First-principles data

PBE+D3 predicts that AlGaAsSb (space group R3m) has a volume of 26.6 Å³/atom.

rev-vdW-DF2 gives Sn2Ge2SeSTe2 (space group Pm) (+1.5% biaxial strain in the (001) plane) a lattice parameter along the a axis of 4.864 angstrom and a cell length b of 4.150 angstrom.

HSE06@PBE gives a sheet of WTe2 (-0.8% uniaxial strain in its plane, at right angles to a shortest lattice vector) (remark: doubtful: the step to a band edge, which was taken from another method's bands, may not hold here) a computed band gap E_g of 1.72 eV.

GGA-PBEsol predicts that WTiN2 (space group Pmm2) has a lattice parameter along the a axis of 2.774 angstrom, a cell length b of 2.845 angstrom, a unit-cell edge length c of 4.918 angstrom, a density of 11.11 g/cm^3 and a mean nearest-neighbor separation of 2.137 angstrom.

PET-MAD-S 1.6 (machine-learned potential) predicts that Sn2Zr3Sr3C2 (space group P-4m2) has a ΔE_f of -0.29 eV atom⁻¹.

When NiCO3 (R-3c) is measured, the volume is 8.98 Å³/atom (diffraction). WC predicts that NiCO3 (space group R-3c) (spins ferromagnetic) has a volume of 8.7 Å³/atom.

GGA-PBEsol predicts that In2Cu3ScO6 (space group C2/m) (-1.2% biaxial strain in the (001) plane) has a volume of 13.1 Å³/atom.

DFT-LDA gives VCuI2H (space group P2/m) (on the lattice of VCuI2F) a largest atomic spin magnetic moment of 1.920 μB.

DFT-LDA gives Bi2GaIn (space group P-4m2) (remark: doubtful: it includes the strain energy of another functional's geometry) a ΔE_f of 0.04 eV atom⁻¹.

DFT-LDA gives Ga2PSb (space group R3m) a DOS near E_F (about ±0.4 eV) of 0.077 states/eV per atom.

PET-OMat-S (machine-learned potential) gives SiGe5N8 (space group Pm) (+1.5% uniaxial strain along [001]) a volume of 12.4 Å³/atom.

MACE-MPA-0 (machine-learned potential) gives ZrNbN2 (space group P4/mmm) (+1.2% biaxial strain in the (001) plane) (remark: without LO-TO splitting) a highest phonon wavenumber at q = 0 (without LO–TO splitting) of 405 cm-1.